crystal, symmetry, case, lab value, functional, remark, theoretical electronic band gap [eV]
trigonal PdNi4Cu4In3, P3m1, at 3 GPa, -, r2SCAN-L, -, 0.00
monoclinic ScBi3Al2O9, C2/m, on the lattice of ScBi3Fe2O9, -, r2SCAN, -, 1.86
trigonal In2TeSe, P3m1, P3m1 order with 0% unlike pairs, -, r2SCAN+D3(BJ), -, 0.57
cubic FeIr7, Fm-3m, -, -, optB88-vdW, not the ground state, 0.00
triclinic C10H5FN2, P-1, at 1.5 GPa, -, rVV10, -, 2.01
orthorhombic Ta2NbWSe8, Pmm2, +3% biaxial strain in the (010) plane, -, TM, -, 0.00
tetragonal cobalt digermanide (CoGe2), I4/mcm, -, "CoGe2 (phase not stated): band gap 0 eV (metallic, no gap)", HSE06, -, 0.00
rhombohedral Sc3InO6, R3, on the lattice of Sc3VO6, -, evGW0@r2SCAN, -, 6.42
monoclinic Ni5Ge, C2/m, +1% biaxial strain in the (100) plane, -, PBEsol+DMFT, -, 0.00
tetragonal BeGa2SiN4, I-42m, -, -, HSE06, -, 4.73
Rb2SrSn2Se4, C2/m, on the lattice of Rb2SrSn2S4, -, SG4, -, 0.63
Ag4AlGa3S8, C2, -, -, WC, -, 1.15
triclinic C20H10N2, P-1, at 2 GPa, -, GW (G0W0@HSE06), -, 2.28
orthorhombic MgCdHfO4, Imma, -, -, GW (G0W0@r2SCAN), -, 4.48
tetragonal Cs2NaSbO4, I-4, -, -, HSE06, -, 4.50
hexagonal V4C2GaSn, P-6m2, -, -, HSE06, -, 0.00
tetragonal In2GaTe2S, P4mm, at 4 GPa, -, LDA, -, 0.00
rhombohedral Mg4CdSe2Te3, R3m, -, -, r2SCAN, -, 1.82
LaGaH4F2, I4/mmm, -, -, EV93, -, 2.40
orthorhombic In2GaAs3, Immm, -, -, MS-PBEl, -, 0.00
Rb, Im-3m, -, "band gap 0 eV (a metal, no gap)", PBEsol, -, 0.00
rock-salt ZrN, Fm-3m, -, "band gap 0 eV (a metal, no gap)", LDA, -, 0.00
LaYSiN2O2, P3m1, on the lattice of LaYCN2O2, -, DD-r2SCANH, -, 2.21
HfTaSTe3, P3m1, -, -, r2SCAN+D3(BJ), -, 0.00